Computed values

Measurements on BiOBr (P4/nmm) find a smallest direct gap of 3.0 eV (293 K, optical absorption). Calculations on tetragonal bismuthyl bromide [P4/nmm] with DFT-HSE06 yield a computed E<sub>g</sub>^dir of 3.29 eV. Calculations on rhombohedral Li<sub>5</sub>NCl<sub>2</sub> [R-3m] with r2SCANh yield a computed E<sub>g</sub>^dir of 3.32 eV, a mass per unit volume of 1.85 g/cc and a decomposition energy ΔE<sub>d</sub> (compound minus competing phases) of 0 meV/atom. Calculations on triclinic Ra<sub>2</sub>PbSn<sub>2</sub>S<sub>5</sub> [P-1] with DFT-HSE06 yield a computed E<sub>g</sub>^dir of 1.96 eV. With DFT-HSE06, we obtain for tetragonal RaAl<sub>2</sub>O<sub>4</sub> [I-4] a computed E<sub>g</sub>^dir of 5.37 eV and a mass per unit volume of 4.91 g/cc. Calculations on tetragonal sodium thioantimonate (Na<sub>3</sub>SbS<sub>4</sub>) [I-42m] with DFT-HSE06 yield a computed E<sub>g</sub>^dir of 3.49 eV and a mass per unit volume of 2.29 g/cc. Experimentally, ZnIn2Se4 (I-4) has a smallest direct gap of 1.82 eV (thiogallate, 300 K, optical). With DFT-HSE06, we obtain for defect chalcopyrite zinc indium selenide a computed E<sub>g</sub>^dir of 1.94 eV. In the lab, BaZrO3 (Pm-3m) shows a smallest direct gap of 5.3 eV (cubic perovskite, Gamma-Gamma). Calculations on cubic perovskite BZO with DFT-HSE06 yield a computed E<sub>g</sub>^dir of 4.98 eV. With r2SCAN+U, we obtain for hexagonal SrFeO(BO<sub>3</sub>) [P-6] a computed E<sub>g</sub>^dir of 2.44 eV. Calculations on delafossite LuAgO<sub>2</sub> with r2SCANh yield a computed E<sub>g</sub>^dir of 4.22 eV and a mass per unit volume of 8.39 g/cc. With DFT-HSE06, we obtain for tetragonal V<sub>3</sub>O<sub>6</sub>(AsO<sub>4</sub>) [P-4m2] a computed E<sub>g</sub>^dir of 3.03 eV. Calculations on KCaCl3 [R3c] with DFT-HSE06 yield a computed E<sub>g</sub>^dir of 6.82 eV. Calculations on tetragonal ThHfO<sub>4</sub> [I4<sub>1</sub>/amd] with DFT-HSE06 yield a computed E<sub>g</sub>^dir of 5.74 eV. With DFT-HSE06, we obtain for orthorhombic DySI [Pmmn] (remark: 4f levels left out) a computed E<sub>g</sub>^dir of 3.40 eV. Calculations on hexagonal BaAgAs [P6<sub>3</sub>/mmc] with DFT-HSE06 yield a computed E<sub>g</sub>^dir of 0.59 eV, a mass per unit volume of 6.34 g/cc and a decomposition energy ΔE<sub>d</sub> (compound minus competing phases) of -98 meV/atom. With DFT-HSE06, we obtain for Cs2TaS3 [C2/m] a computed E<sub>g</sub>^dir of 1.58 eV. With r2SCAN+U+rVV10, we obtain for beta-lithium ferrophosphate a computed E<sub>g</sub>^dir of 3.52 eV. As measured, MgGeN2 (Pna21) has a band gap of 4.28 eV (film, optical transmittance). With DFT-HSE06, we obtain for orthorhombic magnesium germanium nitride [Pna2<sub>1</sub>] a computed E<sub>g</sub>^dir of 4.14 eV. Calculations on rhombohedral LiVN<sub>2</sub> [R-3m] with DFT-HSE06 yield a computed E<sub>g</sub>^dir of 0.27 eV. Experiment gives BiSCl (Pnma) a band gap of 1.89 eV (experimental value quoted from Springer Materials). With r2SCAN+D4, we obtain for demicheleite-(Cl) (bismuth sulfide chloride) a computed E<sub>g</sub>^dir of 2.28 eV. Calculations on tetragonal PbScSnF<sub>7</sub> [P4/nmm] with DFT-HSE06 yield a computed E<sub>g</sub>^dir of 1.73 eV. Measurements on HgSe (F-43m) find a band gap of 0.0 eV (zero-gap material). With DFT-HSE06, we obtain for cinnabar-type mercuric selenide a computed E<sub>g</sub>^dir of 1.49 eV. With HSE06+D3, we obtain for monoclinic Bi<sub>2</sub>AlS<sub>4</sub>Br [C2/m] a computed E<sub>g</sub>^dir of 2.46 eV, a mass per unit volume of 6.08 g/cc and a decomposition energy ΔE<sub>d</sub> (compound minus competing phases) of 10 meV/atom. Calculations on rhombohedral Li<sub>6</sub>YSb<sub>3</sub> [R-3m] with DFT-HSE06 yield a computed E<sub>g</sub>^dir of 1.46 eV. Calculations on orthorhombic BaOs<sub>2</sub>O<sub>6</sub> [Cmmm] with DFT-r2SCAN yield a computed E<sub>g</sub>^dir of 0.66 eV. With DFT-HSE06, we obtain for triclinic NaAgAs<sub>2</sub>S<sub>4</sub> [P1] a computed E<sub>g</sub>^dir of 1.86 eV. Calculations on tetragonal Na<sub>2</sub>CdO<sub>2</sub> [I4<sub>1</sub>/acd] with DFT-r2SCAN yield a computed E<sub>g</sub>^dir of 0.53 eV. Calculations on cubic perovskite lead metagermanate with DFT-HSE06 yield a computed E<sub>g</sub>^dir of 2.95 eV. Experiment gives Na2Se (Fm-3m) a density of 2.625 g/cm³ (283 K). With DFT-HSE06, we obtain for antifluorite Na2Se [Fm-3m] a computed E<sub>g</sub>^dir of 2.98 eV, a mass per unit volume of 2.65 g/cc and a decomposition energy ΔE<sub>d</sub> (compound minus competing phases) of -243 meV/atom. Calculations on LaBO3 [R-3c] with DFT-HSE06 yield a computed E<sub>g</sub>^dir of 6.31 eV. Calculations on ilmenite-type ZnGeO3 [R-3] with DFT-HSE06 yield a computed E<sub>g</sub>^dir of 4.62 eV. Calculations on trigonal Mg<sub>3</sub>Ta<sub>6</sub>O<sub>11</sub> [P-3m1] with DFT-PBE yield a computed E<sub>g</sub>^dir of 0.83 eV. With DFT-r2SCAN, we obtain for hexagonal Cs<sub>2</sub>CaNiBr<sub>6</sub> [P-6m2] a computed E<sub>g</sub>^dir of 2.14 eV.